Calculated properties

Task: estimate the PBEsol+DMFT result for MoSiO2 in P3m1 (at 2 GPa).
Answer: largest lasting moment of a d shell in the paramagnet 0.108 μB, largest instantaneous moment of a d shell 1.622 μB and mass enhancement of the quasiparticles 1.098

Q: What does r²SCAN give for Na2GeSSe2 in Cmc2_1?
A: The formation energy is -0.92 eV per atom.

Task: estimate the MS0 result for ZrCo2Si2 in I4/mmm.
Answer: density of states within about 0.4 eV of the Fermi level 0.399 states/eV per atom

Task: estimate the LDA result for Pt4Te in P-42_1c (remark: doubtful: the average over energy may be far from the value at the Fermi level itself, and can even change the other way).
Answer: density of states within about 0.2 eV of the Fermi level 0.544 states/eV per atom

Task: estimate the SevenNet-0 (machine-learned potential) result for PdRuF6 in R-3.
Answer: volume 14.2 Å³ per atom

Q: What does PET-OMat-S (machine-learned potential) give for Cu3AsSe4 in Pm?
A: The lowest optical phonon at the zone centre (negative if imaginary) is 27.85 cm⁻¹.

Q: What does r²SCAN give for Co5Fe2 in C2/m?
A: The density of states within about 0.2 eV of the Fermi level is 0.683 states/eV per atom, the spin polarisation near the Fermi level is -60.85 % and the largest spin moment on one atom is 2.755 μB.

Q: What does r²SCAN give for Hf2Ti2Cd2AlGa in Pmm2?
A: The formation energy is -0.24 eV per atom.

Task: estimate the GGA-PBEsol result for C38-type manganese aluminum germanide.
Answer: density of states within about 0.2 eV of the Fermi level 0.575 states/eV per atom, spin polarisation near the Fermi level -46.95 %, largest spin moment on one atom 1.783 μB, magnetocrystalline anisotropy (positive for an easy axis) 0.078 meV/atom, magnetocrystalline anisotropy per volume (positive for an easy axis) 0.868 MJ/m³ and orbital moment of the most magnetic element 0.020 μB
As measured, it has an ordered moment of 1.7 μB (Cu2Sb type, for Mn, M(I) site) and a magnetic anisotropy constant of 0.97 MJ/m³ (before correction for the dipole–dipole interaction energy, extrapolated to 0 K, by magnetisation measurements, on a single crystal).

Q: What does HSE give for TiMo in Pmmn?
A: The calculated band gap is 0.00 eV.

Task: estimate the rSCAN result for TaRuCo2 in P4/mmm.
Answer: density of states within about 0.2 eV of the Fermi level 0.948 states/eV per atom and mean Fermi velocity 3.412 10⁵ m/s

Task: estimate the GGA-PBEsol result for B19 WIr.
Answer: bulk modulus 363 GPa

Q: What does MACE-MPA-0 (machine-learned potential) give for GaInPAs in Pmm2?
A: The volume is 25.1 Å³ per atom.

Q: What does PET-OMat-S (machine-learned potential) give for U2Cu4Sb5 in I4/mmm?
A: The volume is 21.3 Å³ per atom.

Task: estimate the LDA result for BaSrSc4O8 in P1 (remark: doubtful).
Answer: hole mass (harmonic mean over directions) 3.572 m_e

Q: What does HSE give for B2 CoFe in Pm-3m (+1.5% biaxial strain in the (110) plane)?
A: The calculated band gap is 0.00 eV.
Experiment gives unstrained CoFe (phase not stated) a band gap of 0 eV (metallic, no gap).